Compound & Space group & Case & Functional & Calculated min. direct gap [eV] & expt. \\
\hline
trigonal Pb2BO3Br & P321 & - & WC & 3.348 & band gap 3.33 eV (UV absorption edge) \\
CuAu-ordered InGaP2 & P-4m2 & +2.4% biaxial strain in the (001) plane & mBJ & 1.816 & unstrained InGaP2 (alloy, F-43m): band gap 1.9 eV (295 K) \\